Formula	Symmetry	Case	Functional	Remark	Result	experiment
O4 P1 Sm1	P21/c	-	revPBE+D3	-	static dielectric constant 11.9	static permittivity = 11.1 (ceramic, microwave frequency)
half-Heusler ErPdBi	-	-	r2SCAN	-	elastic constant C33 142 GPa; elastic constant C44 45.6 GPa; elastic constant C66 45.6 GPa	-
EuB6	Pm-3m	-	r2SCAN	-	spin moment of Eu 6.68 μB	-
rock-salt LaSb	Fm-3m	-	r²SCAN0	-	formation energy -1.73 eV/atom	formation enthalpy = -261.1 kJ/mol (300 K, direct-reaction isoperibol calorimetry)
As1 S2 Tl1	P21/c	on the r2SCAN+rVV10 structure	G0W0@HSE06	-	theoretical least direct gap 2.83 eV	band gap = 2.25 eV (lorandite, single crystal, polarized optical spectroscopy)
cubic Fe3O4	-	-	vdW-DF2	without LO-TO splitting	highest zone-center phonon 571 cm-1	highest zone-centre phonon = 667 cm⁻¹ (magnetite (inverse spinel), micro-Raman)
I2 O6 Pd1	Pbca	-	BEEF-vdW	-	volume 17.7 Å³/atom	volume = 14.76 Å³/atom (293 K, diffraction)
8H hexagonal perovskite LiBa4Ta3O12	-	-	r²SCAN+D3	-	electronic permittivity 4.34	-
chalcopyrite CdGeAs2	-	-	r2SCAN	-	isotropic shear modulus 31.1 GPa; isotropic Young's modulus 79.8 GPa; isotropic Poisson's ratio 0.283; elastic constant C11 92.4 GPa; elastic constant C12 46.2 GPa; elastic constant C13 48.6 GPa	shear modulus = 29.5 GPa, Young's modulus = 76.2 GPa, Poisson's ratio = 0.315, C11 = 98 GPa (single crystal), C12 = 59.6 GPa (chalcopyrite, single crystal, 290 K, ultrasonic wave velocity), C13 = 59.7 GPa (chalcopyrite, single crystal, 290 K, ultrasonic wave velocity)
L12 FePd3	-	-	LAK	-	lattice constant a 3.953 Å	a = 3.848 Å (L1_2)
ZnS2	Pa-3	-	r²SCAN0	-	formation energy -0.59 eV/atom	-
calcite-type ZnCO3	-	-	r²SCAN0	-	lattice constant a 4.622 Å; lattice constant c 14.922 Å	a = 4.653 Å (smithsonite)